First-principles data

PBEsol+D3(BJ)+SOC predicts that CaInSn (P63/mmc) (at 2 GPa) has a density of states within about 0.2 eV of the Fermi energy of 0.348 states/eV per atom.
GAM gives Au4GeSb3 (Pm-3m, No. 221) a compression modulus of 53 GPa.
RPA@r2SCAN gives NaHSe (P21/m, No. 11) (remark: doubtful: it includes the strain energy of another functional's geometry) an E_f of -0.72 eV/atom. In the lab, NaHSe (phase not stated) shows a formation enthalpy of -27.8 kcal/mol, or -0.402 eV/atom (298 K).
r2SCAN predicts that Ba2ZnUO6 (Fm-3m) has an E_f of -3.02 eV/atom.
r2SCAN gives orthorhombic SrMoO3 (uniaxial [001] strain of +1.5%) (remark: doubtful) a density of states within about 0.2 eV of the Fermi energy of 0.408 states/eV per atom.
PBEsol gives Mn3Fe3PtCo (P4mm, No. 99) (remark: doubtful) a cell volume per atom of 11.1 Å³/atom.
PET-OMAD-S+D3(BJ) (machine-learned potential) gives C16H6N4O4 (P21) (at 1.5 GPa) (remark: without LO-TO splitting) an ω_max(Γ) of 3191 1/cm.
MACE-MPA-0 (machine-learned potential) gives Fe2CoGe (P4/mmm, No. 123) an E_f of -0.09 eV/atom.
WC gives Au8Ba2Bi3Sb (Pm, No. 6) a density of states within about 0.4 eV of the Fermi energy of 0.307 states/eV per atom.
HSE12s gives Au2InAsSe4 (I-4, No. 82) (lattice parameters set to Au2GaAsSe4 values) a theoretical lowest direct bandgap of 1.146 eV.
PET-OMat-S+D3(BJ) (machine-learned potential) gives NaBe2Zn2P3 (C2/m) (R-3m order with 67% unlike pairs) a cell volume per atom of 15.9 Å³/atom.
HSE06 predicts that W5MoN6 (P3m1, No. 156) has a density of states within about 0.4 eV of the Fermi energy of 0.554 states/eV per atom.
SCAN+rVV10 predicts that PtNi3 (I4/mmm) (spins ferromagnetic) has a net spin moment of 0.71 μB/atom. Experimentally, Ni0.75Pt0.25 (alloy) has a saturation moment per atom of 0.44 μB.
r2SCAN predicts that ZnGa3 (Cmmm, No. 65) has a cell volume per atom of 16.9 Å³/atom.
r2SCAN gives A15 Mo3Pt (Pm-3n) (+2% biaxial strain in the (001) plane, other dimensions held) a density of states within about 0.2 eV of the Fermi energy of 1.086 states/eV per atom, a ΔE vs. the undeformed cell of 23.81 meV/atom and an average in-plane stress (σxx + σyy)/2 (tensile > 0) of 11.99 GPa.
HSE06 predicts that C24H56BiI9N4 (P-1, No. 2) (uniaxial [010] strain of -1.5%) has a b lattice parameter of 10.52 Å, a ρ of 2.258 g cm⁻³, a mean nearest-neighbour distance of 1.272 Å, a shortest C–neighbor distance in the first coordination shell of 1.089 Å, a distance from carbon to the furthest atom in its first coordination sphere of 1.098 Å and an average transverse strain of 0.015 %. When C24H56BiI9N4 (P-1) is measured, a = 8.535, b = 10.204, c = 14.076 Å (290 K, X-ray diffraction, on the paper's own axes).
HISS predicts that SbBTe (R-3m, No. 166) has a theoretical band gap of 0.00 eV.
PET-OMat-S (machine-learned potential) gives Pt7Ag (Fm-3m, No. 225) a compression modulus of 224 GPa.
MACE-MPA-0 (machine-learned potential) gives TiCr2Ag9 (P4/mmm, No. 123) a cell volume per atom of 17.9 Å³/atom.
PET-MAD-S 1.6 (machine-learned potential) predicts that Ca8Ni3Pt (Pm, No. 6) (uniaxial [001] strain of -0.8%) has a cell volume per atom of 29.4 Å³/atom.
GFN1-xTB (tight binding) gives NbW2MoS8 (P3m1) (+2.4% uniaxial strain along [1-100]) (remark: doubtful: it relaxed to a cell whose proportions differ from the given one's by over 8%) a cell volume per atom of 17.3 Å³/atom.
MACE-MPA-0+D3(BJ) (machine-learned potential) predicts that In3GaSe3S (Cm, No. 8) (-1% (100) biaxial strain) has a ΔE vs. the undeformed cell of 1.788 meV/atom and an average in-plane stress (σxx + σyy)/2 (tensile > 0) of -1.042 GPa.
rVV10 predicts that C16H6S6 (C2/c, No. 15) (at a pressure of 3 GPa) has a cell volume per atom of 11.1 Å³/atom. Measurements on C16H6S6 (C2/c) at ambient pressure find a volume of 12.73 Å³/atom (160 K, diffraction).
BEEF-vdW gives FeCo2Ge4 (C2/m, No. 12) (+2.4% (001) biaxial strain) a density of states within about 0.2 eV of the Fermi energy of 0.486 states/eV per atom, a spin polarization near the Fermi level of -7.83 % and a largest on-site spin moment of 0.451 μ_B.